First-principles data

BaAl$_{2}$HfO$_{6}$ (Imm2) / MACE-MPA-0+D3(BJ) (machine-learned potential) (remark: without LO-TO splitting) / highest zone-center phonon frequency: 763 cm⁻¹
Ti$_{4}$IrCu$_{3}$ (P4/mmm) / MACE-MPA-0 (machine-learned potential) (remark: without LO-TO splitting) / highest zone-center phonon frequency: 251 cm⁻¹
InGaSb2 (P3m1) / PET-OMAD-S (machine-learned potential) (remark: without LO-TO splitting) / highest zone-center phonon frequency: 197 cm⁻¹
SnGeSi$_{4}$ (Imm2), (001) plane strained biaxially by -0.75% / GFN1-xTB (tight binding) (remark: without LO-TO splitting) / highest zone-center phonon frequency: 465 cm⁻¹
CdI2-type hafnium diselenide, (0001) plane strained biaxially by -3% / optB88-vdW (remark: without LO-TO splitting) / highest zone-center phonon frequency: 226 cm⁻¹
SiGe (Pmma), (100) plane strained biaxially by -1.2% / MACE-MPA-0 (machine-learned potential) (remark: without LO-TO splitting) / highest zone-center phonon frequency: 424 cm⁻¹ [experimental value: Si0.5Ge0.5 (diamond-type random alloy, Fd-3m): highest zone-centre phonon = 490 cm⁻¹ (film, 300 K, Raman scattering)]
cinnabar (HgS) (P3221) / rev-vdW-DF2 (remark: without LO-TO splitting) / highest zone-center phonon frequency: 313 cm⁻¹ [experimental value: highest zone-centre phonon = 342 cm⁻¹ (Raman and infrared spectroscopy)]
InGaS$_{2}$ (P-6m2) / PET-OMat-S+D3(BJ) (machine-learned potential) (remark: without LO-TO splitting) / highest zone-center phonon frequency: 329 cm⁻¹
W2Mo (P-3m1), +1.5% biaxial strain in the (0001) plane / EAM (force field) (remark: without LO-TO splitting) / highest zone-center phonon frequency: 233 cm⁻¹
Ni2CuInBi (P3m1) / SevenNet-0 (machine-learned potential) (remark: without LO-TO splitting) / highest zone-center phonon frequency: 208 cm⁻¹
pyrite-type iron ditelluride / MACE-MPA-0 (machine-learned potential) (remark: without LO-TO splitting) / highest zone-center phonon frequency: 238 cm⁻¹
NiSi (Pmmn), -1.2% uniaxial strain along [010] / r²SCAN (remark: without LO-TO splitting) / highest zone-center phonon frequency: 422 cm⁻¹ [experimental value: NiSi (Pnma): highest zone-centre phonon = 398 cm⁻¹ (film, Raman scattering at room temperature)]
Al$_{5}$GaP$_{6}$ (P31m), (0001) plane strained biaxially by +1.6% / GGA-PBE (remark: without LO-TO splitting) / highest zone-center phonon frequency: 411 cm⁻¹
Ag$_{5}$CuGaSn (Pmm2) / PET-OMat-S (machine-learned potential) (remark: without LO-TO splitting) / highest zone-center phonon frequency: 159 cm⁻¹
2H-tungsten ditelluride / LDA (remark: without LO-TO splitting) / highest zone-center phonon frequency: 249 cm⁻¹
PbSi$_{7}$C$_{8}$ (P3m1) / PET-MAD-S 1.6 (machine-learned potential) (remark: without LO-TO splitting) / highest zone-center phonon frequency: 902 cm⁻¹
Pb2NCl (R-3m) / PET-OMAD-S (machine-learned potential) (remark: without LO-TO splitting) / highest zone-center phonon frequency: 351 cm⁻¹
Sc$_{2}$GeSiO$_{7}$ (Cm) / SevenNet-0 (machine-learned potential) (remark: without LO-TO splitting) / highest zone-center phonon frequency: 1040 cm⁻¹
SrBi$_{2}$O$_{6}$ (P-31m), +3% [0001] uniaxial strain, lateral dimensions fixed / BLYP (remark: without LO-TO splitting) / highest zone-center phonon frequency: 488 cm⁻¹
GeSiN2O (P21), +0.75% biaxial strain in the (010) plane / GGA-PBEsol (remark: without LO-TO splitting) / highest zone-center phonon frequency: 981 cm⁻¹
cesium silver bismuth chloride double perovskite (Fm-3m) / optB88-vdW (remark: without LO-TO splitting) / highest zone-center phonon frequency: 269 cm⁻¹ [experimental value: highest zone-centre phonon = 282 cm⁻¹ (powder, Raman)]
tetragonal lanthanum oxyfluoride, -2.4% strain applied along the [110] axis / GGA-PBEsol (remark: without LO-TO splitting) / highest zone-center phonon frequency: 493 cm⁻¹
LiSnNO (Pca21) / MACE-MPA-0 (machine-learned potential) (remark: without LO-TO splitting) / highest zone-center phonon frequency: 649 cm⁻¹
aluminum niobate (P-4m2) / GGA-PBEsol (remark: without LO-TO splitting) / highest zone-center phonon frequency: 736 cm⁻¹